Calculated properties

With DFT (PBEsol), we obtain for Nb$_{3}$C (Cmcm) a density of electronic states g(E) within roughly 0.2 eV on either side of the Fermi level of 0.484 states/eV per atom. With BLYP, we obtain for CrCo3S4 (P-43m) (+2% biaxial strain in the (001) plane) (remark: doubtful: the average over energy may be far from the value at the Fermi level itself, and can even change the other way) a density of electronic states g(E) within roughly 0.2 eV on either side of the Fermi level of 0.886 states/eV per atom. With MS-B86bl, we obtain for InTe$_{2}$ (P$\bar{3}$m1) (remark: doubtful: it includes the strain energy of another functional's geometry) an energy relative to the Cmcm phase of 40.88 meV atom⁻¹. With DFT (PBEsol), we obtain for Ba$_{2}$Ir$_{3}$Pt (C2/c) a formation energy from the elements of -0.20 eV/atom. With BEEF-vdW, we obtain for CuAu$_{5}$ (P2/m) a density of electronic states g(E) within roughly 0.2 eV on either side of the Fermi level of 0.271 states/eV per atom. Calculations on Ba4PtLi (C2/m) with BEEF-vdW yield a density of electronic states g(E) within roughly 0.2 eV on either side of the Fermi level of 0.870 states/eV per atom. Calculations on MgZnGeSiAs$_{4}$ (I$\bar{4}$) (under uniaxial strain of -1.2% in the [110] direction) with DFT (PBEsol) yield a V/N of 22.9 Å³/atom. Calculations on HfZr$_{3}$Mo$_{2}$Si$_{4}$ (Amm2) (-2% equibiaxial strain in (001)) with PET-OMAD-S (machine-learned potential) yield a strain energy of 12.72 meV atom⁻¹ and a direction-averaged in-plane stress σ$_{ip}$ (positive for tension) of -6.391 GPa. Calculations on HfCl4 (P2/c) with rev-vdW-DF2 yield a smallest first-neighbour distance of chlorine of 2.313 Å and a longest Cl bond length in the first coordination shell of 2.654 Å. Calculations on TaRu$_{3}$ (I4/mmm) with MACE-MPA-0 (machine-learned potential) yield an arithmetic mean of the Voigt and Reuss shear moduli of 113.8 GPa, a polycrystalline Young's modulus (Hill) of 298.2 GPa, a C11 of 361.1 GPa, a C12 of 198.7 GPa, a C13 of 212.9 GPa and a C33 of 378.8 GPa. Calculations on C$_{2}$H$_{4}$O$_{2}$SSe (Pc) (under uniaxial strain of -2% in the [010] direction) with r2SCAN+D3(BJ) yield an electron effective mass of 1.03 m₀. Measurements on SiC (P63mc) find a volume of 10.36 Å³/atom (6-layer polytype, diffraction). Calculations on 6H-SiC (P63mc) (started as P63mc) with MEAM (force field) yield a V/N of 10.4 Å³/atom. With r2SCAN meta-GGA, we obtain for Hg3PbS2Se2 (Cmm2) (remark: doubtful: two programs disagree under PBEsol) a cell parameter along the c axis of 5.510 Å. Calculations on AlBN$_{2}$ (Pmm2) (at 6 GPa) with revTPSS yield a calculated band gap of 2.64 eV. Calculations on Ag2SbAlTe4 (C2) with HSE06 hybrid DFT yield an electron effective mass of 0.53 m₀. With r2SCAN+rVV10, we obtain for TcCuF$_{6}$ (R$\bar{3}$) (+1.5% equibiaxial strain in (0001)) a calculated band gap of 0.00 eV. Calculations on In$_{5}$Al$_{3}$P$_{4}$Sb$_{4}$ (R3m) (+0.8% equibiaxial strain in (0001)) with HSE06 hybrid DFT yield a calculated smallest valence-to-conduction band gap at the same k-point of 0.220 eV, a strain energy of 1.349 meV atom⁻¹ and a direction-averaged in-plane stress σ$_{ip}$ (positive for tension) of 0.965 GPa. With r2SCAN meta-GGA, we obtain for SrCuCrS$_{3}$ (Cmcm) (ferromagnetic alignment) a highest spin magnetic moment among all atomic sites of 2.832 Bohr magnetons. Calculations on BaPbF$_{6}$ (R$\bar{3}$) with HSE06 hybrid DFT (remark: doubtful: it includes the strain energy of another functional's geometry) yield a formation energy from the elements of -2.80 eV/atom. Calculations on CoAu$_{2}$CuIn$_{2}$ (P3m1) with DFT (PBEsol) yield a density of electronic states g(E) within roughly 0.2 eV on either side of the Fermi level of 0.646 states/eV per atom, a spin polarization near the Fermi level of -43.17 % and a highest spin magnetic moment among all atomic sites of 0.766 Bohr magnetons. With DFT-LDA, we obtain for RuIrCuZn (F-43m) (on the lattice of FeIrCuZn) (remark: doubtful: the average over energy may be far from the value at the Fermi level itself, and can even change the other way) a density of electronic states g(E) within roughly 0.2 eV on either side of the Fermi level of 0.838 states/eV per atom. Calculations on TiMoReSe$_{6}$ (Cm) (-3.6% equibiaxial strain in (010)) with HSE06 hybrid DFT yield a density of electronic states g(E) within roughly 0.2 eV on either side of the Fermi level of 0.116 states/eV per atom. With CAM-B3LYP, we obtain for CaFeAs$_{2}$O$_{6}$ (R3) a magnetic moment per atom of 0.40 μ_B/atom. Calculations on Ba$_{2}$SrMnO$_{6}$ (Fm$\bar{3}$m) with DFT (PBEsol) yield a formation energy from the elements of -2.29 eV/atom.